DFT results

Calculations on ordered Ga1.5Al0.5NSb (space group Cmm2, #35) with LDA yield an electronic density of states near the Fermi level (within about 0.2 eV) of 0.302 states/eV per atom.
With rSCAN, we obtain for ordered TiNb0.5Ta0.5Si2 (space group Pmmm, #47) (-1.6% isotropic strain within the (010) plane) (remark: doubtful: the k-mesh, or the interpolation on it, may be too coarse) an electronic density of states near the Fermi level (within about 0.2 eV) of 0.456 states/eV per atom.
Calculations on ordered Hf0.75Zr0.25N (space group Cmmm, #65) (+1.5% biaxial strain parallel to (001), zero out-of-plane strain) with PBE yield an electronic density of states near the Fermi level (within about 0.2 eV) of 0.305 states/eV per atom.
With PBE, we obtain for Mn3Co3Ga2 (space group R-3m) (+2.4% biaxial strain in the (0001) plane, other dimensions held) (remark: doubtful) an electronic density of states near the Fermi level (within about 0.2 eV) of 0.632 states/eV per atom, a spin polarization near the Fermi level of 9.69 %, a maximum local spin moment of 3.217 Bohr magnetons, an energy relative to the unstrained structure of 15.27 meV atom⁻¹ and a half-trace of the in-plane stress tensor (compression negative) of 7.973 GPa.
Calculations on BaCoS2 (space group P4/nmm, #129) with r2SCAN yield an electronic density of states near the Fermi level (within about 0.2 eV) of 0.480 states/eV per atom, a spin polarization near the Fermi level of -17.44 % and a maximum local spin moment of 1.486 Bohr magnetons. Experimentally, it has an ordered moment of 3 μB (for Co, roughly, by neutron diffraction, on a powder).
Calculations on B2 MgLu (space group Pm-3m) with WC yield an electronic density of states near the Fermi level (within about 0.2 eV) of 1.116 states/eV per atom and an average band velocity magnitude at EF of 3.611 10⁵ m/s.
Calculations on ordered GaAs0.2Sb0.8 (space group R3m, #160) (-1% isotropic strain within the (10-10) plane) with PBE yield an electronic density of states near the Fermi level (within about 0.2 eV) of 0.023 states/eV per atom.
With PBEsol, we obtain for hcp gold an electronic density of states near the Fermi level (within about 0.2 eV) of 0.305 states/eV per atom, an average band velocity magnitude at EF of 12.78 10⁵ m/s, a shear modulus (VRH average) of 30.06 GPa, a VRH Young's modulus of 85.26 GPa, a C11 of 222.3 GPa and a C12 of 167.1 GPa. Experimentally, Au (Fm-3m) has a Young's modulus of 74.5 GPa (electrodeposit). Experimentally, Au (fcc, Fm-3m) has a shear modulus of 28 GPa (polycrystal).
Calculations on ordered Ta0.2Nb0.8N (space group Amm2, #38) with PBEsol yield an electronic density of states near the Fermi level (within about 0.2 eV) of 0.112 states/eV per atom.
Calculations on HfZr2Nb2N5 (space group Cm, #8) (-3% [010] uniaxial strain) with PBEsol yield an electronic density of states near the Fermi level (within about 0.2 eV) of 0.337 states/eV per atom and a uniaxial stress (+ tensile, − compressive) of -12.13 GPa.
Calculations on Cs2PtAuF6 (space group Fm-3m) with TPSS yield an electronic density of states near the Fermi level (within about 0.2 eV) of 0.179 states/eV per atom.
With PBE, we obtain for AuCu2AsSe3S (space group Cm, #8) (+3% [001] uniaxial strain) an electronic density of states near the Fermi level (within about 0.2 eV) of 0.572 states/eV per atom, an energy relative to the unstrained structure of 1.533 meV atom⁻¹ and a uniaxial stress (+ tensile, − compressive) of 0.734 GPa.